Within DFT-PBEsol, a neutral S vacancy (site 2 of 4) in Mg5ZnS6 (Cmmm) (24-atom cell, from the pure elements) is found to have a formation energy of 3.06 eV. A sheet of tetradymite (Bi2Te2S) (R-3m) (2 layers) was studied in PBE+D3(BJ), where its ionization energy equals 5.08 eV. A neutral Hf vacancy in ZrHfO4 (P-4m2) (24-atom simulation cell) was studied in DFT-HSE06, where its calculated energy separation between the highest filled and lowest empty states equals 2.278 eV, its total magnetization of the cell equals 4 μ_B and its maximum atom-resolved spin moment equals 0.709 μ_B. Within rev-vdW-DF2, 2H-WTe2 is found to have a ΔHf of -0.05 eV atom⁻¹. Measurements on WTe2 (Pmn21) find a formation enthalpy of -38 kJ/mol (single crystal, 298.15 K, fluorine combustion calorimetry). The (100) face of SnPb4Se5 (I4/mmm) (4.3 Å slab) was studied in DFT-PBE, where its calculated minimum direct band gap equals 1.387 eV. The (11-20) face of TaLi2SbO6 (R-3) (5.2 Å slab) was studied in DFT-PBE, where its conduction band minimum below the vacuum level equals 4.15 eV. Within DFT-PBEsol, a Pb substitutional on Al (site 1 of 2) in AlIn2N2As (Pm) (1 in every 4 substituted) is found to have an a of 6.912 angstrom, a lattice constant b of 3.550 angstrom, a lattice parameter c of 8.881 angstrom, a doped-site bond distance d_avg, averaged over the 3 nearest neighbours of 2.511 angstrom and a per-atom volume change ΔV/V0 of 7.330 %. Within DFT-PBEsol, the (110) surface of rock-salt InP (Fm-3m) (5.9 Å film) is found to have a mean density of states in a window of roughly ±0.2 eV centred on EF of 0.692 states/eV per atom. beta-Si3N4 was studied in HSEsol, where its calculated band gap equals 5.61 eV. Experimentally, Si3N4 (amorphous) has a band gap of 5.0 eV (approximate value). Within DFT-r2SCAN, neutral interstitial O in B4 MgO (36-site supercell, μ_O at the O-rich limit) is found to have a formation energy of 1.50 eV. The (001) face of Zn2As3I (C2/c) (3.9 Å slab) was studied in DFT-PBE, where its ionization energy equals 4.94 eV. wurtzite CdTe was studied in DFT-PBEsol, where its calculated band gap equals 0.52 eV. Experiment gives CdTe (P63mc) a band gap of 1.47 eV (film, UV-Vis absorption). Within MACE-MPA-0+D3(BJ) (machine-learned potential), the (11-20) surface of Rb2LiFeF6 (P-3m1) (12.1 Å film) is found to have a γ_surf of 0.46 J m⁻². The (001) face of fcc Ru (3.8 Å slab) was studied in DFT-PBEsol, where its work function Φ equals 4.85 eV. Experiment gives Ru (P63/mmc) a work function of 5.52 eV ((001) face, macroscopic work function). In2Sc3YP2N4 (C2/m) was studied in DFT (LDA) (remark: doubtful: it includes the strain energy of another functional's geometry), where its ΔHf equals -1.08 eV atom⁻¹. Within HSE03, the (11-20) face of Zn3BeS3Se (P3m1) (3.7 Å slab) is found to have a calculated band gap of 4.28 eV.